Q: What does DFT (r2SCAN) give for rhombohedral WRu3Si4 [R3]?
A: The volume is 13.3 Å³ per atom.

Q: What does DFT (PBEsol) give for trigonal AuB [P-3m1]?
A: The volume is 12.5 Å³ per atom.

Q: What does GFN1-xTB (tight binding) give for InAl2P2As [I-4m2]?
A: The volume is 22.9 Å³ per atom.

Q: What does OFR2 give for NiAs-type PtSn [P63/mmc]?
A: The volume is 20.1 Å³ per atom.
As measured, it has a volume of 19.91 Å³/atom (diffraction).

Q: What does N12 give for tetragonal Cu2InGaSe4 [I-42m]?
A: The volume is 22.9 Å³ per atom.

Task: estimate the DFT (r2SCAN) result for trigonal CaMg2P2 [P-3m1].
Answer: volume 21.5 Å³ per atom

Task: estimate the r²SCAN+rVV10 result for tetragonal WGe2 [I4/mmm] ((001) in-plane biaxial strain of +1%).
Answer: volume 15.2 Å³ per atom

Task: estimate the r²SCAN+D3(BJ) result for cubic GeH4 [I-43m] (remark: doubtful: two programs disagree under rev-vdW-DF2).
Answer: volume 13.9 Å³ per atom

Task: estimate the MACE-MPA-0 (machine-learned potential) result for Zn3SO2 [Pm].
Answer: volume 14.6 Å³ per atom

Task: estimate the r²SCAN+D3(BJ) result for orthorhombic S [Cmme] (under 2 GPa).
Answer: volume 21.9 Å³ per atom
In the lab, S (Fddd) at ambient pressure shows a volume of 25.52 Å³/atom (diffraction).

Q: What does DFT (r2SCAN) give for rhombohedral Cd2HgMg2S5 [R3m]?
A: The volume is 24.4 Å³ per atom.

Task: estimate the DFT (r2SCAN) result for cubic Mg3Ca [Pm-3m].
Answer: volume 27.0 Å³ per atom

Task: estimate the BEEF-vdW result for cubic Sc2AlIn [Fm-3m].
Answer: volume 21.1 Å³ per atom

Task: estimate the PET-OMAD-S (machine-learned potential) result for rhombohedral CdHg4S2Se3 [R3m].
Answer: volume 27.2 Å³ per atom

Task: estimate the DFT (r2SCAN) result for TlSe-type InGaTe2 [I4/mcm] ((110) in-plane biaxial strain of +2%).
Answer: volume 31.8 Å³ per atom

Q: What does DFT (LDA) give for cubic ScZr3O [Pm-3m]?
A: The volume is 17.7 Å³ per atom.

Q: What does DFT (LDA) give for alpha-Ti [P63/mmc]?
A: The volume is 16.1 Å³ per atom.
Experiment gives Ti (P63/mmc) a volume of 17.64 Å³/atom (diffraction).

Task: estimate the DFT (LDA) result for 4H-Ag [P63/mmc] ((0001) in-plane biaxial strain of +2%).
Answer: volume 16.4 Å³ per atom
As measured, unstrained Ag (P63/mmc) has a volume of 18.04 Å³/atom (diffraction).

Q: What does DFT (LDA) give for AgTeF6 [Fm-3m]?
A: The volume is 19.0 Å³ per atom.

Task: estimate the PET-MAD-S 1.6 (machine-learned potential) result for tetragonal ZrTiIr6 [P4/mmm].
Answer: volume 14.9 Å³ per atom

Q: What does r²SCAN50 give for InGa4P3Sb2 [R3m] (-1.5% biaxial strain in the (0001) plane)?
A: The volume is 23.4 Å³ per atom.

Task: estimate the HISS+SOC result for triclinic TaW5 [P-1].
Answer: volume 16.1 Å³ per atom

Q: What does EAM (force field) give for orthorhombic AgAl3 [Pmmm]?
A: The volume is 16.7 Å³ per atom.

Task: estimate the DFT (LDA) result for K3HCl2 [P-3m1] (+1.5% uniaxial strain along [11-20]).
Answer: volume 25.7 Å³ per atom

Q: What does r²SCAN+D3(BJ) give for LiAuAl2S4 [I-4]?
A: The volume is 19.9 Å³ per atom.

Task: estimate the DFT (r2SCAN) result for orthorhombic BaCaMgTe3 [Cmcm].
Answer: volume 35.0 Å³ per atom

Task: estimate the DFT (r2SCAN) result for monoclinic SrCu2Sn2 [C2/m].
Answer: volume 22.4 Å³ per atom

Task: estimate the DFT (PBEsol) result for Sr2WO5 [C2/c].
Answer: volume 14.5 Å³ per atom

Q: What does DFT (PBEsol) give for Al4GeO8 [C2/m] (+2% uniaxial strain along [100])?
A: The volume is 10.1 Å³ per atom.

Q: What does rVV10 give for Tl2H2TeSe [P-1] (remark: doubtful: it relaxed to a cell whose proportions differ from the given one's by over 8%)?
A: The volume is 28.3 Å³ per atom.

Q: What does DFT (PBEsol) give for Sn3Ge4C [P3m1]?
A: The volume is 23.8 Å³ per atom.

Q: What does PET-OMAD-S+D3(BJ) (machine-learned potential) give for 2H-SnS2 [P-3m1]?
A: The volume is 21.0 Å³ per atom.